DFT results

crystal & symmetry & system & experimental value & method & remark & result \\
\hline
monoclinic Sr$_3$SnSeS$_3$ & Cm, monoclinic & neutral vacant Se site & - & DFT-r2SCAN & - & net moment change per monovacancy (ΔM$_{vac}$) 0.00 μB \\
monoclinic Bi$_4$As$_3$Se & Pm, monoclinic & - & - & r²SCAN+rVV10 & - & elongation of the Wulff shape 1.04; particle flatness (Wulff model) 1.13; relative area of the most exposed facet family in the Wulff construction 23 %; weighted surface energy γ̄ (Wulff shape) 0.44 J m-2; energy of formation for a particle 5 nanometres in size 0.029 eV per atom; sphericity Ψ of the equilibrium particle shape 0.93 \\
tetragonal Ta$_3$Pt & P4/nmm, tetragonal & - & - & revTPSS & - & mean atomic volume 17.0 Å3/atom \\
orthorhombic Cu$_2$SiSe$_3$ & Cmc2$_1$, orthorhombic & (100) slab & - & r²SCAN+rVV10 & - & surface formation energy 0.36 J m-2 \\
LiAuF6 & R-3 & (01-12) surface & - & HSE06, with the vacuum from r²SCAN+rVV10 & - & ionization energy (HSE06) 11.25 eV; HSE06 electron affinity of the most stable surface 6.98 eV \\
monoclinic Bi$_2$MoO$_5$Cl$_2$ & P2/c, monoclinic & - & - & r²SCAN+rVV10 & - & mean atomic volume 16.6 Å3/atom \\
NaGaAlAsTe2 & Pmm2 & (001) surface & - & r²SCAN+rVV10 & may be polar & surface formation energy 0.65 J m-2 \\
orthorhombic Rb$_2$ZnSnO$_4$ & Pca2$_1$, orthorhombic & (101) slab & - & DFT-r2SCAN & - & surface formation energy 0.58 J m-2 \\
tetragonal CsNi$_2$As$_2$ & I4/mmm, tetragonal & - & - & r²SCAN+rVV10 & - & formation energy per atom -0.46 eV per atom \\
monoclinic YNbO$_4$ (yttrium niobate) & P2/c, monoclinic & - & YNbO4 (C2/c): optical gap = 4.1 eV (absorbance spectrum); YNbO4 (monoclinic fergusonite, C2/c): band gap = 4.55 eV (powder, UV-vis diffuse reflectance) & DFT-HSE06 & - & calculated min. direct gap 5.32 eV; calculated SOC-corrected band gap 4.97 eV \\
LaY(BO3)2 & P1 & - & - & DFT-r2SCAN & - & mean atomic volume 11.8 Å3/atom \\
YWSbO6 & P212121 & (010) surface & - & DFT-r2SCAN & - & surface formation energy 0.38 J m-2 \\
rhombohedral Sn$_4$SF$_6$ & R3, rhombohedral & - & - & r²SCAN+rVV10 & - & calculated E$_g$ 2.72 eV \\
trigonal Au$_5$Bi$_2$Sb$_4$ & P$\bar{3}$m1, trigonal & - & - & DFT (LDA) & - & mean atomic volume 23.7 Å3/atom \\
monoclinic Co$_3$MnNbTe$_4$ & Cm, monoclinic & - & - & DFT-r2SCAN & - & maximum on-site magnetic moment 4.12 μB; magnetisation μ$_{0M}$ 0.00 T; E(lowest non-FM order) − E(FM) -36.6 meV per magnetic atom \\
LuSc22MoSe24S24 & P1 & - & - & DFT-r2SCAN & - & ρ$_{calc}$ 4.21 g/cc \\
cubic Ti$_3$Zn$_2$O & P4$_1$32, cubic & - & - & DFT-r2SCAN & the magnetic order is undecided & net magnetization 0.26 μB/atom \\
orthorhombic Cs$_2$ZnBe$_2$Te$_4$ & Ibam, orthorhombic & - & - & r²SCAN+rVV10 & - & mean atomic volume 31.6 Å3/atom \\
Ca2Lu6Hf2Te15 & P-1 & - & - & DFT-r2SCAN & - & calculated E$_g$ 0.98 eV \\
tetragonal Tl$_4$TiO$_4$ & I$\bar{4}$, tetragonal & - & - & r²SCAN+rVV10 & - & acceptor ionisation energy in the hydrogen-like model 63.0 meV; acceptor Bohr radius 6.1 angstrom; hydrogenic donor binding energy 22.8 meV; effective Bohr radius of a hydrogenic donor 16.6 angstrom; static dielectric constant for point-charge screening 19.0 \\
orthorhombic Pt$_2$BrCl$_3$ & Cmc2$_1$, orthorhombic & (010) slab & - & DFT-r2SCAN & - & E$_{vac}$ − E$_{VBM}$ 6.14 eV \\
monoclinic CuZnAl$_2$GeSi$_2$BN$_8$ & Pc, monoclinic & - & - & DFT-HSE06 & - & calculated min. direct gap 3.82 eV; calculated SOC-corrected band gap 3.64 eV; decomposition energy (negative if stable) 111 meV/atom \\
cation-ordered rock salt lithium orthoniobate & - & (310) slab & - & DFT-r2SCAN & - & surface formation energy 0.83 J m-2 \\
BaCd2O3 & Immm & - & - & DFT-r2SCAN & - & mean atomic volume 16.0 Å3/atom \\